Simulation summary

Within HSE06 hybrid DFT, Sr3Lu4O9 (R3) is found to have a calculated lowest direct band-gap energy E_dir of 4.992 eV.
As3N5 (C2/c) (at 5 GPa) was studied in HSE12, where its calculated lowest direct band-gap energy E_dir equals 4.118 eV.
Within HSE06 hybrid DFT, Sn2Pb2MgSe5 (No. 160) is found to have a calculated lowest direct band-gap energy E_dir of 0.422 eV.
C26H20N2O4S4 (No. 15) was studied in HSE06+D3(BJ), where its calculated lowest direct band-gap energy E_dir equals 1.828 eV.
When BaZrN2 (P4/nmm) is measured, the smallest direct gap is 1.99 eV (298 K, diffuse reflectance). Within r²SCANh, BaZrN2 (I-42d) is found to have a calculated lowest direct band-gap energy E_dir of 3.273 eV.
C4H8N2O4 (C2/m) (at 6 GPa) was studied in HSE06+D3, where its calculated lowest direct band-gap energy E_dir equals 4.556 eV.
Within HSE06 hybrid DFT, Ga3AuO6 (P-1) is found to have a calculated lowest direct band-gap energy E_dir of 3.246 eV.
MoTa2O8 (No. 35) was studied in AM05, where its calculated lowest direct band-gap energy E_dir equals 1.617 eV.
Within evGW0@r²SCAN, Ti3SrO7 (No. 11) (+1% axial strain in the [100] direction) is found to have a calculated lowest direct band-gap energy E_dir of 5.199 eV.
Al5InN6 (No. 156) (under biaxial strain of -3% in the (0001) plane, other dimensions fixed) was studied in DFT-LDA, where its calculated lowest direct band-gap energy E_dir equals 1.291 eV.
ordered AlCl0.5Br2.5 (No. 6) was studied in HSE06+D3, where its calculated lowest direct band-gap energy E_dir equals 5.454 eV.
SrS3 (No. 41) (under biaxial strain of +2.4% in the (001) plane, other dimensions fixed) was studied in B3LYP, where its calculated lowest direct band-gap energy E_dir equals 2.627 eV.